Simulation summary

## InAl2BP4(11-20) surface (P3m1, No. 156), d_slab = 7.5 Å
PBE0@PBE results
computed band gap: 2.72 eV

## ordered W0.25Mo0.75O3 (Pm, No. 6)
rVV10 results
bulk modulus: 61 GPa

## Se2S (P1, No. 1)
MACE-MPA-0+D3(BJ) (machine-learned potential) results
remark: doubtful: it relaxed to a cell whose proportions differ from the given one's by over 8%
volume: 27.8 Å³ per atom

## TiNbGeSi3(1 0 0) surface (C2, No. 5), d_slab = 8.4 Å
PBEsol results
work function: 4.36 eV

## HfTi2N3(1 1 0) surface (I4/mmm, No. 139), d_slab = 8.7 Å
AM05 results
density of states within about 0.2 eV of the Fermi level: 0.461 states/eV per atom

## AuCuSn2(11-20) surface (P-3m1, No. 164), d_slab = 4.3 Å
PBEsol results
density of states within about 0.2 eV of the Fermi level: 0.600 states/eV per atom

## Ta2NbWAl12 (Pmmm, No. 47), Ge_Al center (site 1 of 6), 1/24 substitution
r²SCAN+SOC results
remark: doubtful: it includes the strain energy of another functional's geometry
substitution energy: 0.95 eV

## Ga4TeSSe2 (P3m1)
PBE+D3 results
formation energy: -0.53 eV per atom

## FeS (P4/nmm), neutral S vacancy, 32-atom cell, Fe-rich
PBE+D3(BJ) results
formation energy: 3.02 eV

## diamond (carbon)
WC results
volume: 5.7 Å³ per atom
measured: volume 5.67 Å³/atom (323 K, diffraction)

## GaBNP (P-6m2), S substituting for N, 1 in 9
optB88-vdW results
computed gap between filled and empty levels: 0.000 eV

## covellite cupric sulfide
PBE results
lattice constant a: 3.809 Å
lattice constant c: 16.50 Å
measured: a = 3.79, c = 16.38 Å (covellite type (B18))

## NiAuSn8 (C222, No. 21)
LDA results
remark: doubtful: it includes the strain energy of another functional's geometry
formation energy: -0.07 eV per atom

## ordered LiFeP0.25As0.75 (Amm2, No. 38), Au_Li center (next to 5 As and 4 Fe), 12.5% Au-doped
PBEsol results
density of states within about 0.4 eV of the Fermi level: 0.577 states/eV per atom

## orthorhombic tantalum(V) nitride(0 0 1) surface, d_slab = 15.5 Å
PBE results
computed band gap: 1.22 eV

## Sc2TiSiO7 (Cm, No. 8)
PBEsol results
formation energy: -3.32 eV per atom

## ordered BiSbSe1.5Te1.5 (Cm, No. 8), nanosheet, number of layers: 1
PBE+D3(BJ) results
remark: doubtful
electron affinity: 4.80 eV

## Au2P3 (C2/m, No. 12), Ag_Au center (2-fold site), 1/12 substitution
WC results
remark: doubtful: it includes the strain energy of another functional's geometry
substitution energy: 0.27 eV

## ordered W0.5Mo0.5Te2 (Pmn21, No. 31)
LDA results
remark: doubtful: it includes the strain energy of another functional's geometry
formation energy: -0.20 eV per atom

## diiron arsenide(1 0 0) surface (P4/nmm, No. 129), d_slab = 8.9 Å
PBE results
remark: doubtful: it includes the strain energy of another functional's geometry
surface energy: 1.27 J/m²

## In4HfGeSi2O14 (Cm)
MACE-MPA-0+D3(BJ) (machine-learned potential) results
transverse speed of sound in a polycrystal: 2.835 km/s
elastic Debye temperature: 400.1 K

## GaNbC2(10-10) surface (P63mc, No. 186), d_slab = 11.9 Å
PBEsol results
ionization potential: 3.41 eV

## chalcopyrite copper indium sulfide(1 1 0) surface (I-42d, No. 122), d_slab = 5.9 Å
PBE results
ionization potential: 5.20 eV
measured: CuInS2 (I-42d): ionisation energy 5.05 eV

## CaMg2(10-10) surface (P63/mmc, No. 194), d_slab = 16.2 Å
SevenNet-0 (machine-learned potential) results
surface energy: 0.40 J/m²